compound  symmetry  system  experiment  functional  computed VBM–CBM gap [eV]
ordered Si<sub>0.5</sub>Ge<sub>0.5</sub>  Imm2  under 1.5 GPa pressure  Si0.5Ge0.5 (alloy, amorphous): optical gap = 1.43 eV (film, hydrogenated a-Si,Ge:H, about 50 at.% Ge, magnetron sputtered, Tauc plot)  DFT-PBEsol  0.00
NaYO<sub>2</sub>  P6<sub>3</sub>/mmc  uniaxial [11-20] strain of -2%  -  DSH  7.28
Rb3TlCl4  I4/mmm  +1.5% biaxial strain in the (100) plane  -  DFT-HSE06  4.82
1T-TiTe<sub>2</sub>  P-3m1  -  band gap = 0 eV (metallic, no gap)  DFT-r2SCAN  0.00
Sr2N2Cl  C2/c  -2% biaxial strain in the (001) plane  -  r²SCAN+rVV10  0.00
TiSi4C5  I-4m2  -  -  mBEEF  1.40
Ir2Cu2Ni  R-3m  on the lattice of Ir2Cu2Pd  -  DFT-r2SCAN  0.00
Rb<sub>2</sub>HCl  P4/mmm  -  -  GW (G0W0@r²SCAN)  5.87
Mg<sub>3</sub>BN<sub>3</sub>  P4/mmm  Pmmm prior to relaxation  -  AM05  0.24
Bi<sub>2</sub>Te<sub>2</sub>Se  P2<sub>1</sub>/m  -  Bi2Te2Se (R-3m): band gap = 0.3 eV  DFT-r2SCAN  0.62
Be3Hg2ZnS6  P3m1  -  -  DFT (LDA)  0.29
ordered Al<sub>0.25</sub>In<sub>0.5</sub>Ga<sub>0.25</sub>Te<sub>0.5</sub>Se<sub>0.25</sub>S<sub>0.25</sub>  Cm  -  -  OFR2  1.03
Ti<sub>4</sub>N  Cmmm  -  -  HSE12s  0.00
Zn2Pb3Te5  I-4m2  -  -  DFT (LDA)  0.00
PtSeSO8  Cm  +1.6% biaxial strain in the (010) plane  -  rVV10  1.64
Mg2HgO3  C2/c  -  -  HSEsol  0.93